| formula | symmetry | system | measured | functional | remark | result |
|---|---|---|---|---|---|---|
| Zr2S3Te | P3m1, no. 156 | keeping the Sn2S3Te lattice | - | rVV10 | - | electronic density of states near the Fermi level (within about 0.2 eV) 0.249 states/eV per atom |
| Zn2SnS4 | I-4, no. 82 | keeping the Zn2SnSe4 lattice | - | HSE06 | - | calculated electronic band gap 2.3 eV |
| delafossite CuInO2 | - | uniaxially strained by -0.5% along [0001] | - | PBEsol | - | lowest Γ-point phonon frequency excluding acoustic modes (imaginary reported as negative) 125.0 1/cm; Tr(κL)/3 at room temperature 27.55 W m⁻¹ K⁻¹; κph(300 K) perpendicular to the c axis 24.12 W m⁻¹ K⁻¹; κL,c(300 K) 34.43 W m⁻¹ K⁻¹; average κL at room temperature (isotopically pure) 28.14 W m⁻¹ K⁻¹ |
| M-type LuTaO4 | C2/c, no. 15 | - | LuTaO4 (P2/c): volume = 11.92 Å³/atom (diffraction) | r2SCAN+SOC | - | V/N 12 A^3/atom |
| Zn3PI3 | Pm, no. 6 | - | - | HSE03 | - | calculated electronic band gap 2.8 eV |
| Al3P2As | P-4m2, no. 115 | - | - | r2SCAN | without LO-TO splitting | highest optical phonon frequency at Γ 473 1/cm |
| VRuFe4 | F-43m, no. 216 | - | - | PBEsol | doubtful | second-order elastic constant C44 144.2 GPa; highest spin moment of any atom 1.322 μ_B; isotropic Poisson ratio (VRH) 0.269; aggregate compressional wave velocity VP 6.681 km/s; vt (polycrystal) 3.756 km/s; Debye temperature from elastic constants 554.1 K |
| Y2IrNi3 | R-3m | - | - | HSE06 | - | compression modulus 144 GPa |
| Mg2SSe | R-3m, no. 166 | - | - | LDA | - | V/N 18 A^3/atom |
| BaS3 | Aea2, no. 41 | - | BaS3 (P-421m): optical gap = 2.6 eV (give or take 0.1, at room temperature, from a Tauc plot of transmittance, on a polycrystalline film) | HSE06 | - | calculated Eg (direct) 2.192 eV |
| K6OTe2 | Fm-3m, no. 225 | - | - | r2SCAN+D3(BJ)-ATM | doubtful | directionally averaged hole effective mass (harmonic mean) 0.790 mₑ |
| TiMoCN | P-3m1, no. 164 | - | - | PBEsol | - | second-order elastic constant C33 745.0 GPa; second-order elastic constant C44 200.2 GPa; isotropic Poisson ratio (VRH) 0.230; aggregate compressional wave velocity VP 9.190 km/s; vt (polycrystal) 5.441 km/s; Debye temperature from elastic constants 834.1 K |
| CsRbLi2Se2 | P4mm, no. 99 | - | - | AM05 | - | lowest Γ-point phonon frequency excluding acoustic modes (imaginary reported as negative) 58.16 1/cm; average ε∞ 4.263; polarization-averaged long-wavelength refractive index 2.065; optical birefringence (extraordinary minus ordinary) -0.071 |
| ZrAuZn4 | P6/mmm, no. 191 | - | - | PBEsol | - | lowest Γ-point phonon frequency excluding acoustic modes (imaginary reported as negative) 67.66 1/cm |
| InAl3Sb2P2 | P3m1, no. 156 | - | - | HSE06 | - | calculated electronic band gap 0.8 eV |
| TaIrGe | P-6m2 | - | - | optB88-vdW | - | electronic density of states near the Fermi level (within about 0.2 eV) 0.279 states/eV per atom |
| ScS | P-6m2, no. 187 | keeping the ScSe lattice | - | PBEsol | - | ab-plane ρ × λ 9.064 10⁻¹⁶ Ω m²; c-axis resistivity–mean free path product 13.61 10⁻¹⁶ Ω m² |
| LiIn3 | I4/mmm | - | - | PET-OMAD-S (machine-learned potential) | - | formation energy from the elements -0.2 eV/atom |
| WSi2C3 | P3m1, no. 156 | - | - | WC | - | electronic density of states near the Fermi level (within about 0.2 eV) 0.262 states/eV per atom |
| BaNi2P2 | I4/mmm, no. 139 | 4.5 GPa | - | AM05 | - | lowest Γ-point phonon frequency excluding acoustic modes (imaginary reported as negative) 93.26 1/cm |
| SrBaSSe | R3m, no. 160 | - | - | optB88-vdW | - | V/N 32 A^3/atom |
| Zn3Ag | Cmmm, no. 65 | - | - | r2SCAN | - | V/N 15 A^3/atom |
| CaLuS2 | P63/mmc, no. 194 | - | - | PET-OMAD-S (machine-learned potential) | - | lowest Γ-point phonon frequency excluding acoustic modes (imaginary reported as negative) 50.55 1/cm |
| BaGa3Al4 | P4/mmm, no. 123 | - | - | PBEsol | - | compression modulus 61 GPa |